[DFT-r2SCAN] zircon-type HfSiO4, +0.5% [001] uniaxial strain (remark: without LO-TO splitting): highest Γ-point phonon frequency = 1021 cm⁻¹ [experiment: unstrained HfSiO4 (I41/amd): highest zone-centre phonon 1018 cm⁻¹ (Raman spectroscopy)]
[DFT-HSE06] Ni4GaAlSn2 in Pmmm, #47: volume = 13.6 Å³/atom
[r2SCAN+D3(BJ)] GeTe2 in P2_1/c, #14: volume = 33.4 Å³/atom
[optPBE-vdW] Ga2Al3N3P2 in R3m, #160: volume = 14.7 Å³/atom
[optB88-vdW] YAg4Ga in F-43m, #216: enthalpy of formation = -0.17 eV atom⁻¹
[PET-MAD-S 1.6 (machine-learned potential)] TaW2MoP4 in Pmm2, #25 (remark: without LO-TO splitting): highest Γ-point phonon frequency = 452 cm⁻¹
[DFT-r2SCAN] YAuCu in I4mm, #107: average DOS within approximately ±0.2 eV of the Fermi level = 0.354 states/eV per atom, Fermi-surface average of vF = 6.448 10⁵ m/s, intraband plasma frequency ωp (isotropic average) = 4.790 eV, basal-plane Drude plasma energy ħω_p = 4.871 eV, c-axis Drude plasma frequency = 4.625 eV, (ρλ)_avg over directions = 15.37 10⁻¹⁶ Ω m²
[DFT-PBEsol] NiCo2In3 in P4/mmm, #123: volume = 14.7 Å³/atom
[DFT-HSE06] GeBi2Te4 in R-3m, #166, +1.5% [1-100] uniaxial strain: calculated minimum direct band gap = 0.978 eV [experiment: unstrained GeBi2Te4 (R-3m): band gap 0.18 eV]
[DFT-HSE06] Ta4Rh3Au5 in Cm, #8: enthalpy of formation = -0.26 eV atom⁻¹
[DFT-r2SCAN] Nb2V3Ni in R-3m, #166: enthalpy of formation = -0.10 eV atom⁻¹
[SevenNet-0 (machine-learned potential)] CsAgBr2 in P4/nmm: volume = 38.0 Å³/atom [experiment: CsAgBr2 (Cmcm): volume 33.86 Å³/atom (diffraction)]
[DFT-r2SCAN] Hf3ZrV4Sn4 in Amm2, #38: volume = 19.3 Å³/atom
[rVV10] ZnWSe4 in C2/c, #15: unit-cell edge length a = 7.905 Å, b = 17.44 Å, c-axis length = 5.879 Å, ρ_calc = 6.032 g/cm³, mean NN distance = 2.452 Å, conventional-cell β = 129.8 °
[rMS-RPBEl] Ba2SrNa in F-43m, on the lattice of Ba2SrCa: average DOS within approximately ±0.2 eV of the Fermi level = 1.482 states/eV per atom
[BLYP] Ag3Au2Zn in P4/mmm: average DOS within approximately ±0.2 eV of the Fermi level = 0.308 states/eV per atom